Calculated properties

1. 3R-molybdenum disulfide [R3m]: a calculation of effective masses (r2SCAN on HSE06+D3's structure, without spin-orbit coupling) mean hole mass 0.65 mₑ, density-of-states mass of the electrons 1.97 mₑ, electron mass in the lightest direction 0.48 mₑ, electron mass in the heaviest direction 0.69 mₑ, electrons' distance to the next band at their edge 1.13 eV, density-of-states mass of the holes 0.65 mₑ [measured: MoS2 (2H, P63/mmc): hole mass = 0.8 m_e (in the basal plane, 20 K, ARPES); MoS2 (P63/mmc): electron mass = 0.85 m_e (approximate, electron-doped surface layer, density of order 1e13 cm-2, ARPES)]
2. BaZrN2 [P4/nmm]: r2SCAN, averaged at 300 K mean hole mass 0.60 mₑ
3. rhombohedral KCaI3 (potassium calcium iodide) [R3c]: r2SCAN+rVV10, averaged at 300 K mean hole mass 1.56 mₑ
4. LiInO2 [R-3m]: a calculation of effective masses (r2SCAN on HSE06's structure, without spin-orbit coupling) mean hole mass 1.65 mₑ, density-of-states mass of the electrons 0.36 mₑ, electron mass in the lightest direction 0.34 mₑ, electron mass in the heaviest direction 0.42 mₑ, electrons' distance to the next band at their edge 3.32 eV, density-of-states mass of the holes 11.31 mₑ
5. orthorhombic In2TlBr3 [Cmcm]: r2SCAN, averaged at 300 K mean hole mass 0.40 mₑ
6. orthorhombic ZnIBr [Pmmn]: r2SCAN+D4, averaged at 300 K mean hole mass 1.00 mₑ
7. orthorhombic GaSnO4B [Pnma]: r2SCAN, averaged at 300 K mean hole mass 1.79 mₑ
8. cubic PaYBa2O6 [Fm-3m]: r2SCAN, averaged at 300 K mean hole mass 1.07 mₑ
9. kesterite copper zinc germanium sulfide [I-4]: r2SCAN, averaged at 300 K mean hole mass 0.93 mₑ
10. orthorhombic CuI (copper(I) iodide) [Cmcm]: r2SCAN+rVV10, averaged at 300 K mean hole mass 0.53 mₑ [measured: CuI (F-43m): hole mass = 1.4 m_e (from emission band temperature shift, exciton-electron collision emission)]
11. GaGeSe [P63mc]: r2SCAN+rVV10, averaged at 300 K mean hole mass 0.39 mₑ
12. tetragonal SnTiO3: r2SCAN+rVV10, averaged at 300 K mean hole mass 0.52 mₑ
13. orthorhombic GaSeBr [Pnma]: a calculation of effective masses (r2SCAN on HSE06+D3's structure, without spin-orbit coupling) mean hole mass 1.44 mₑ, density-of-states mass of the electrons 0.31 mₑ, electron mass in the lightest direction 0.22 mₑ, electron mass in the heaviest direction 0.42 mₑ, electrons' distance to the next band at their edge 0.61 eV, density-of-states mass of the holes 2.92 mₑ
14. triclinic NbSe2Br2 [P-1]: r2SCAN+rVV10, averaged at 300 K mean hole mass 2.20 mₑ
15. cubic AuBaP [P213]: r2SCAN+rVV10, averaged at 300 K mean hole mass 0.90 mₑ
16. trigonal Ba2H3Br [P-3m1]: r2SCAN+rVV10, averaged at 300 K mean hole mass 0.48 mₑ
17. orthorhombic tin monosulfide [Pnma]: r2SCAN, averaged at 300 K mean hole mass 0.34 mₑ [measured: hole mass = 0.95 m_e (orthorhombic, density-of-states)]
18. monoclinic ZrHfSeS5 [Pm]: r2SCAN+rVV10, averaged at 300 K mean hole mass 1.46 mₑ
19. orthorhombic InZnPS [Pca21]: a calculation of effective masses (r2SCAN on HSE06's structure, without spin-orbit coupling) mean hole mass 1.12 mₑ, density-of-states mass of the electrons 0.14 mₑ, electron mass in the lightest direction 0.13 mₑ, electron mass in the heaviest direction 0.16 mₑ, electrons' distance to the next band at their edge 0.51 eV, density-of-states mass of the holes 1.43 mₑ
20. tetragonal Li2MgSiO4 (lithium magnesium orthosilicate) [I-4]: a calculation of effective masses (r2SCAN on HSE06's structure, without spin-orbit coupling) mean hole mass 5.29 mₑ, density-of-states mass of the electrons 0.50 mₑ, electron mass in the lightest direction 0.48 mₑ, electron mass in the heaviest direction 0.52 mₑ, electrons' distance to the next band at their edge 1.62 eV, density-of-states mass of the holes 16.15 mₑ
21. rhombohedral TaBa2TlO6 [R-3]: r2SCAN, averaged at 300 K mean hole mass 0.89 mₑ
22. monoclinic ordered HfSe0.5S2.5 [Pm]: a calculation of effective masses (r2SCAN on HSE06+D3's structure, without spin-orbit coupling) mean hole mass 1.10 mₑ, density-of-states mass of the electrons 2.45 mₑ, electron mass in the lightest direction 0.07 mₑ, electrons' distance to the next band at their edge 0.69 eV, density-of-states mass of the holes 2.50 mₑ, hole mass in the lightest direction 0.45 mₑ
23. orthorhombic GaTeCl [Pnnm]: a calculation of effective masses (r2SCAN on HSE06+D3's structure, without spin-orbit coupling) mean hole mass 0.46 mₑ, density-of-states mass of the electrons 1.41 mₑ, electron mass in the lightest direction 0.20 mₑ, electron mass in the heaviest direction 3.59 mₑ, electrons' distance to the next band at their edge 0.17 eV, density-of-states mass of the holes 0.68 mₑ
24. GeAsP [Cmc21]: r2SCAN+rVV10, averaged at 300 K mean hole mass 0.77 mₑ
25. CsYTe2 [R-3m]: r2SCAN+rVV10, averaged at 300 K mean hole mass 0.64 mₑ
26. tetragonal CdMgLi2Sb2 [I-42d]: r2SCAN, averaged at 300 K mean hole mass 0.40 mₑ
27. tetragonal MnBaAsF [P4/nmm]: r2SCAN, averaged at 300 K mean hole mass 0.72 mₑ
28. chalcopyrite ZnSiAs2 [I-42d]: a calculation of effective masses (r2SCAN on HSE06's structure, without spin-orbit coupling) mean hole mass 0.35 mₑ, density-of-states mass of the electrons 0.56 mₑ, electron mass in the lightest direction 0.30 mₑ, electron mass in the heaviest direction 0.66 mₑ, electrons' distance to the next band at their edge 0.16 eV, density-of-states mass of the holes 0.38 mₑ
29. trigonal BiCaSbO6 [P312]: r2SCAN, averaged at 300 K mean hole mass 5.02 mₑ
30. rhombohedral ordered SbBr1.5Cl1.5 [R3]: PBE+D3, averaged at 300 K mean hole mass 0.61 mₑ
31. monoclinic CrAgGeS4 [P2/m]: r2SCAN, averaged at 300 K mean hole mass 0.46 mₑ
32. tetragonal AuI (gold(I) iodide) [P42/ncm]: r2SCAN+D4, averaged at 300 K mean hole mass 0.61 mₑ